{"formula": "B2 AuZn", "xc": "rVV10", "DOS near EF (about ±0.2 eV) [states/eV per atom]": 0.250, "average band velocity magnitude at EF [10⁵ m/s]": 14.47}
{"formula": "Hf2Ti3N5", "sg": "R-3m", "xc": "MACE-MPA-0 (machine-learned potential)", "cell volume per atom [A^3/atom]": 10}
{"formula": "zinc-blende boron phosphide", "sg": "F-43m, #216", "xc": "PBE", "Poisson's ratio (Hill)": 0.123, "empirically predicted hardness HV [GPa]": 24.55, "longitudinal sound speed in the polycrystalline material [km s⁻¹]": 11.31, "speed of sound (shear waves, polycrystal) [km s⁻¹]": 7.420, "θD^el [K]": 1065, "experimental value": "Poisson's ratio 0.19, Knoop hardness 3200 kgf/mm² (sphalerite), Debye temperature 1025 K (zincblende)"}
{"formula": "trigonal K3NaO8Se2", "xc": "LDA", "calculated band-gap energy [eV]": 3.8}
{"formula": "monoclinic AlGa5N6", "sg": "Cm, #8", "case": "ε_[010] = -3.6%, uniaxial", "xc": "PBE", "directionally averaged hole effective mass (harmonic mean) [mₑ]": 0.472, "energy relative to the unstrained structure [meV atom⁻¹]": 14.27, "axial stress under uniaxial loading (tensile positive) [GPa]": -11.00}
{"formula": "rhombohedral AuGaOTe", "sg": "R3m, #160", "case": "at p = 2 GPa", "xc": "PBE+D4", "DOS near EF (about ±0.2 eV) [states/eV per atom]": 0.262}
{"formula": "tetragonal AlW2", "sg": "P42/mnm, #136", "xc": "MACE-MPA-0 (machine-learned potential)", "lowest zone-center optical phonon frequency (negative if imaginary) [cm-1]": 24.44}
{"formula": "orthorhombic O6Sc2SrTi", "sg": "Imm2, #44", "xc": "MACE-MPA-0+D3(BJ) (machine-learned potential)", "remark": "without LO-TO splitting", "maximum zone-center phonon frequency (no LO-TO splitting) [cm-1]": 705}
{"formula": "HfZr2Se6", "sg": "Immm", "xc": "MACE-MPA-0 (machine-learned potential)", "cell volume per atom [A^3/atom]": 23}
{"formula": "orthorhombic Fe2Mn", "sg": "Fmmm, #69", "case": "+1.5% shear, axes [001] and [100]", "xc": "SevenNet-0 (machine-learned potential)", "remark": "doubtful: it relaxed to a cell whose proportions differ from the given one's by over 8%", "energy relative to the unstrained structure [meV atom⁻¹]": 0.853, "tangential stress [GPa]": 1.663}
{"formula": "trigonal molybdenum sulfide selenide", "sg": "P-3m1, #164", "case": "+2.4% isotropic strain within the (0001) plane", "xc": "PBE+D3(BJ)", "remark": "without LO-TO splitting", "maximum zone-center phonon frequency (no LO-TO splitting) [cm-1]": 430, "experimental value": "MoSeS (Janus 2H-type monolayer, P3m1): highest zone-centre phonon 444 cm⁻¹ (monolayer, 10 K, Raman)"}
{"formula": "PbGeSi2O8", "sg": "P3m1", "xc": "r²SCAN", "ρ [g/cc]": 3.094, "mean nearest-neighbour (NN) spacing [Å]": 1.675, "cell parameter a [Å]": 5.459, "lattice constant c [Å]": 9.648, "mean bond length between the Pb site and its 4 nearest neighbours [Å]": 1.980}